{"compound": "AuGaTe2", "space_group": "P3m1", "method": "DFT (LDA)", "unit-cell edge length a [angstrom]": 4.392, "length of lattice vector c [angstrom]": 7.056}
{"compound": "C15 HfZn2", "space_group": "Fd-3m", "method": "DFT (r2SCAN)", "unit-cell edge length a [angstrom]": 7.280, "experiment": "a = 7.32 Å (experimental value quoted from Drašner and Blažina)"}